* AlPtAuMg [F-43m]: GGA-PBEsol cell volume per atom 15.5 A^3/atom
* Cd3ZnS3Se [R3m]: GGA-PBEsol Debye temperature derived from elastic moduli 231.9 K
* Ca3SiO [Imma]: r²SCAN calculated minimum direct energy gap 0.296 eV; vs measured: band gap = 0.87 eV (powder, diffuse reflectance)
* ZnO2 (zinc peroxide) [Pa-3], +1% (110) biaxial strain: r²SCAN static dielectric constant 10.2